Simulation summary

We ran HISS on Rh replacing Al in chalcopyrite silver aluminium sulfide (space group I-42d, No. 122) (site fraction 1/8) (remark: doubtful) and found that its calculated largest eigenvalue gap in the neighborhood of the Fermi level is 1.456 eV. When undoped AgAlS2 (I-42d) is measured, the band gap is 3.13 eV (single crystal, room-temperature gap).